trigonal Ba₃Bi₄Cu₂Mg₂ [P3̄m1]
functional: HSE06
mean atomic volume: 32.4 Å3/atom

tetragonal Al₂GaLu₂N₅ [I4̄m2]
functional: TM
mean atomic volume: 12.9 Å3/atom

orthorhombic CuScSe₂ [Pnma]
functional: r2SCAN
mean atomic volume: 20.8 Å3/atom

orthorhombic Au₃CaGa₂ [Cmmm]
functional: HSE06
mean atomic volume: 19.6 Å3/atom

Zn5S3Te2 [C2], +1.5% uniaxial strain along [010]
functional: HSE06
mean atomic volume: 23.3 Å3/atom

rock salt CNb [Fm3̄m], (110) biaxial strain, ε = +2%
functional: MEAM (force field)
mean atomic volume: 12.1 Å3/atom
observed: unstrained CNb (Fm-3m): volume = 11.16 Å³/atom (diffraction)

rhombohedral As₂Sc₃ [R3̄m]
functional: r2SCAN
mean atomic volume: 22.8 Å3/atom
observed: As2Sc3 (Pnma): volume = 20.49 Å³/atom (diffraction)

1T-HfS2 [P-3m1], at 1 GPa
functional: LDA
mean atomic volume: 20.2 Å3/atom

Sr2NiCuAs2 [P-6m2]
functional: HISS
mean atomic volume: 21.9 Å3/atom

MgBi2F8 [C2/m]
functional: optB86b-vdW
mean atomic volume: 14.2 Å3/atom

trigonal CTi₂ [P3̄m1]
functional: PBEsol
mean atomic volume: 12.9 Å3/atom

tetragonal CaPt₂Sn [P4/mmm]
functional: PET-OMat-S (machine-learned potential)
mean atomic volume: 19.6 Å3/atom

tetragonal AlHf₂Nb [P4/mmm]
functional: MACE-MPA-0 (machine-learned potential)
mean atomic volume: 19.2 Å3/atom

triclinic ordered LiCaBr₀.₅Cl₂.₅ [P1]
functional: HSEsol
mean atomic volume: 23.4 Å3/atom

orthorhombic HfIr₂Sc [Cmmm]
functional: MACE-MPA-0 (machine-learned potential)
remark: doubtful: it relaxed to a cell whose proportions differ from the given one's by over 8%
mean atomic volume: 17.3 Å3/atom

trigonal CGe₃ [P3m1], (101̄0) biaxial strain, ε = -0.8%
functional: LDA
mean atomic volume: 16.7 Å3/atom

monoclinic BiCs₂LaS₄ [P2/m]
functional: HSE06
mean atomic volume: 31.6 Å3/atom

orthorhombic ordered BaZn₀.₅Cd₁.₅Ge₂ [C222]
functional: r2SCAN
mean atomic volume: 24.3 Å3/atom

monoclinic Ca₃Pt₆ScY₂ [C2]
functional: PBEsol
mean atomic volume: 21.1 Å3/atom

RhPdAg4 [Pmmm]
functional: HSE06
mean atomic volume: 16.5 Å3/atom

monoclinic As₂Ni [C2/c]
functional: LAK
mean atomic volume: 19.0 Å3/atom
observed: As2Ni (Pnnm): volume = 16.29 Å³/atom (diffraction)

Cr7Ge [Pm-3], +1% biaxial strain in the (001) plane
functional: r2SCAN+SOC
mean atomic volume: 11.8 Å3/atom

orthorhombic ordered Mg₁.₅Zn₀.₅YSi₂ [Fmmm]
functional: HSE06
mean atomic volume: 19.4 Å3/atom

Hf2CuAl [Pmmm]
functional: r2SCAN
mean atomic volume: 17.6 Å3/atom

tetragonal Mo₅Pt₂Ta [P4̄m2]
functional: BEEF-vdW
mean atomic volume: 16.1 Å3/atom

rhombohedral CaLaO₆Zr₂ [R32]
functional: MS-PBEl
mean atomic volume: 13.9 Å3/atom

tetragonal In₂ZnZr₃ [P4/mmm]
functional: HSEsol
mean atomic volume: 20.1 Å3/atom

Y2AgO2 [I4/mmm]
functional: MACE-MPA-0 (machine-learned potential)
mean atomic volume: 18.7 Å3/atom

orthorhombic AsCoS [Pmn2₁]
functional: CHGNet 0.3.0 (machine-learned potential)
mean atomic volume: 14.8 Å3/atom
observed: AsCoS (Pca21): volume = 14.49 Å³/atom (diffraction)

monoclinic CaLa₂Ni₂ [P2/m]
functional: r2SCAN
mean atomic volume: 26.7 Å3/atom

trigonal TiYZr [P3m1]
functional: LDA
mean atomic volume: 21.7 Å3/atom

rhombohedral Al₅As₆In₂Sb [R3m], (0001) biaxial strain, ε = -1.5%
functional: PBEsol
mean atomic volume: 24.6 Å3/atom